## powellite (CaMoO₄)
r2SCAN results
calculated minimum direct band gap: 3.806 eV
measured: band gap 3.79 eV (tetragonal scheelite, powder, UV-vis diffuse reflectance)

## magnesium lanthanum tantalum oxide Mg₂LaTaO₆ (R-3, no. 148)
r2SCAN results
calculated energy band gap: 4.39 eV

## tantalum hafnium silicide TaHf₇Si₈ (Pmmm, no. 47)
r2SCAN results
density ρ: 9.949 g/cm3
⟨dNN⟩: 2.677 angstrom
a: 3.823 angstrom
lattice parameter b: 7.525 angstrom
length of lattice vector c: 9.601 angstrom
average Ta-site bond length (12 nearest neighbors): 2.897 angstrom

## K2Fe3TiF12 (C2/m)
PBE+U results
net magnetization: 0.22 μ_B/atom